{"formula": "orthorhombic gallium niobate", "sg": "Pnc2", "xc": "r²SCAN", "volume [Å³/atom]": 11, "lab value": "GaNbO4 (C2): volume 12.59 Å³/atom (diffraction)"}
{"formula": "ZrTe", "case": "Se substituting for Te in a sheet, 1 in 18", "xc": "SevenNet-l3i5 (machine-learned potential)", "substitution energy [eV]": -0.9}
{"formula": "TaSi2", "sg": "P3212", "case": "Sb substituting for Ta, 1 in 9", "xc": "r²SCAN", "substitution energy [eV]": 6.1}
{"formula": "perovskite SrIrO3", "sg": "Pnma", "case": "(100)-oriented surface, 8.4 Å film", "xc": "HSE06", "computed band gap [eV]": 0.0, "lab value": "bulk SrIrO3 (Pnma): band gap 0 eV (a metal, no gap)"}
{"formula": "monoclinic Br1 Li1 O2 Po1", "sg": "P21/m", "case": "(001)-oriented surface, 7.2 Å film", "xc": "HSE06", "mean distance to the nearest neighbour [Å]": 2.121, "distance between the film's outermost nuclei [Å]": 5.816, "shortest distance between two atoms [Å]": 1.910}
{"formula": "Al2 Mg2 S2 Se3", "case": "neutral vacancy on the Se sublattice (V_{Se}) (3-fold site) in a sheet, 36-atom cell", "xc": "r²SCAN", "ionization potential [eV]": 5.1}
{"formula": "TiTaNb2C3", "sg": "R3m", "case": "(11-20) surface, 7.8 Å film", "xc": "r²SCAN", "surface energy [J/m2]": 3.4}
{"formula": "Zr4O4Te3S", "sg": "I4mm", "xc": "r2SCAN+D3(BJ)", "computed band gap [eV]": 1.0}
{"formula": "orthorhombic Rh-Co-Ni-Al compound RhCo2Ni3Al6", "sg": "Amm2", "case": "neutral Al-on-Ni antisite (Al_{Ni}) (site 2 of 3), 24-atom cell, from the pure elements", "xc": "HSE06", "remark": "doubtful: it includes the strain energy of another functional's geometry", "formation energy [eV]": 0.9}
{"formula": "trigonal Cd1 S1 Te2 Zn2", "sg": "P3m1", "xc": "HSE06", "computed widest gap near the Fermi level [eV]": 1.601, "computed gap between filled and empty levels [eV]": 1.601}
{"formula": "Na2TiF6", "sg": "P-31m", "case": "S substituting for F, 1 in 18", "xc": "r²SCAN", "computed gap between filled and empty levels [eV]": 1.185}
{"formula": "hexagonal manganese cobalt germanide MnCoGe", "sg": "P63/mmc", "case": "(11-20)-oriented surface, 8.0 Å film", "xc": "PBEsol", "work function [eV]": 4.8}
{"formula": "monoclinic Ca2 N2 S1", "sg": "C2/c", "case": "(010)-oriented surface, 3.9 Å film", "xc": "PBEsol", "electron affinity [eV]": 3.0}
{"formula": "fergusonite lutetium niobate", "case": "substitutional Pt impurity at the Lu site (Pt_{Lu}), 1 in 4", "xc": "PBEsol", "net spin moment of the cell [μB]": 1, "largest spin moment on one atom [μB]": 0.485}
{"formula": "tetragonal barium magnesium zinc silicide Ba2MgZn3Si4", "sg": "P-4m2", "xc": "rMS-RPBEl", "density of states within about 0.4 eV of the Fermi level [states/eV per atom]": 0.246}
{"formula": "orthorhombic Ti-Co compound TiCo", "sg": "Cmcm", "case": "(001)-oriented surface, 6.0 Å film", "xc": "LDA", "density of states within about 0.2 eV of the Fermi level [states/eV per atom]": 0.996}
{"formula": "monoclinic barium tantalum nitride Ba2TaN3", "sg": "C2/c", "case": "(001)-oriented surface, 13.2 Å film", "xc": "HSE12s", "electron affinity [eV]": 1.3}
{"formula": "M'-gadolinium tantalate", "case": "substitutional C impurity at the O site (C_{O}) (3-fold site), 12.5% C", "xc": "optB88-vdW+U+SOC", "net spin moment of the cell [μB]": 15.9, "largest spin moment on one atom [μB]": 6.837, "largest orbital moment on one atom, in size [μB]": 0.008}
{"formula": "tetragonal Ca-Hf-Ir compound CaHf2Ir2", "sg": "I4/mmm", "xc": "HSE06", "computed band gap [eV]": 0.0}
{"formula": "2H-TaSe2", "sg": "P63/mmc", "case": "Ca substituting for Ta, 1 in 8", "xc": "rVV10", "density of states within about 0.4 eV of the Fermi level [states/eV per atom]": 0.616}
{"formula": "orthorhombic La-Co-Ir-Rh compound La2Co3Ir3Rh4", "sg": "Imm2", "xc": "PBEsol+DMFT", "largest lasting moment of a d shell in the paramagnet [μB]": 1.022, "largest instantaneous moment of a d shell [μB]": 1.694, "mass enhancement of the quasiparticles": 1.882}
{"formula": "cubic Sr-Ca-Pt-Au compound SrCaPtAu", "sg": "F-43m", "case": "(110)-oriented surface, 5.1 Å film", "xc": "PBEsol", "remark": "doubtful", "work function [eV]": 2.5}
{"formula": "tetragonal B1 Ge1 Na1 O4", "sg": "I-4", "case": "(100)-oriented surface, 7.2 Å film", "xc": "vdW-DF-cx", "electron affinity [eV]": 2.4}
{"formula": "HfNb2TiO8", "sg": "Pm", "case": "neutral O vacancy (site 1 of 8), 24-atom cell", "xc": "r²SCAN", "mean outward shift of the defect site's first shell of neighbours [Å]": -0.063, "largest shift of a host atom [Å]": 0.237}